Simulation summary

PBEsol predicts that Ta2Nb2WC5 (R-3m) (-1% biaxial strain in the (0001) plane) has an atomic volume of 10.7 A^3/atom.
CHGNet 0.3.0 (machine-learned potential) gives Ba2TiRuO6 (P4/mmm) (at 2 GPa) an atomic volume of 13.1 A^3/atom.
PBE gives spinel cadmium indate (Fd-3m) ((110) biaxial strain, ε = +1.5%) an atomic volume of 14.6 A^3/atom. Experimentally, unstrained CdIn2O4 (Fd-3m) has a volume of 13.75 Å³/atom (diffraction).
PBE gives B1 barium monoxide an atomic volume of 22.0 A^3/atom.
r²SCAN predicts that AuCuAl2O4 (P-6m2) (at 9 GPa) has an atomic volume of 10.1 A^3/atom.
PBEsol gives GeSiCSn (R3m) (-2% [0001] uniaxial strain) an atomic volume of 18.1 A^3/atom.
PBEsol predicts that Zr3S (R-3c) has an atomic volume of 21.1 A^3/atom.
PBEsol predicts that RbAuSe (Cmcm) ((001) biaxial strain, ε = +4.5%) has an atomic volume of 33.8 A^3/atom. In experiments on unstrained RbAuSe (Cmcm), the volume is 31.76 Å³/atom (diffraction).
PET-OMat-S (machine-learned potential) predicts that Sr3Ti2HfO9 (P4/mmm) has an atomic volume of 12.9 A^3/atom.
PBEsol predicts that HfZr2WC4 (Cm) (-0.5% [001] uniaxial strain) has an atomic volume of 11.8 A^3/atom.
PBEsol gives Sr2MgGe2O7 (P-421m) (-0.5% uniaxial strain along [001]) an atomic volume of 14.7 A^3/atom.
MACE-MPA-0 (machine-learned potential) predicts that ScInGa2N4 (Pm) (+3% [100] uniaxial strain) has an atomic volume of 13.6 A^3/atom.
PBE+D4 gives In2AlN3 (Cmc21) an atomic volume of 13.7 A^3/atom.
SevenNet-0 (machine-learned potential) predicts that Pt2GaSb (Pmn21) has an atomic volume of 18.4 A^3/atom.
GFN1-xTB (tight binding) predicts that WZrS3Se (P3m1) (+2.4% biaxial strain in the (0001) plane) (remark: doubtful: it relaxed to a cell whose proportions differ from the given one's by over 8%) has an atomic volume of 20.1 A^3/atom.
LDA+U gives Sr3SnTi2O9 (Cmmm) an atomic volume of 12.2 A^3/atom.